Ni₃InN (space group Pm3̄m); DFT (PBEsol) (remark: without LO-TO splitting); ω_max(Γ): 540 cm-1
rock-salt calcium monoselenide; DFT (PBEsol) (remark: without LO-TO splitting); ω_max(Γ): 182 cm-1 [experimental value: highest zone-centre phonon = 168 cm⁻¹ (single crystal, infrared reflection)]
CsCl-type cobalt monoaluminide, at p = 3 GPa; DFT (PBEsol) (remark: without LO-TO splitting); ω_max(Γ): 351 cm-1
ordered Mg₀.₅Zn₀.₅O (space group R3m), +0.75% (0001) biaxial strain; PET-MAD-S 1.6 (machine-learned potential) (remark: without LO-TO splitting); ω_max(Γ): 556 cm-1
LiCd₂P₂ (space group I4/mmm); DFT (PBEsol) (remark: without LO-TO splitting); ω_max(Γ): 261 cm-1
B₂NP (space group P4̄m2); PET-OMAD-S (machine-learned potential) (remark: without LO-TO splitting); ω_max(Γ): 910 cm-1
rock-salt ZrC (space group Fm-3m), at 6 GPa; DFT (PBEsol) (remark: without LO-TO splitting); ω_max(Γ): 463 cm-1 [experimental value: ZrC (Fm-3m) at ambient pressure: zone-centre TO phonon = 13 THz, or 434 cm⁻¹ (zone-centre optical mode, TO and LO not distinguished)]
IrCuAl₂ (space group P4/mmm); PET-OMAD-S (machine-learned potential) (remark: without LO-TO splitting); ω_max(Γ): 393 cm-1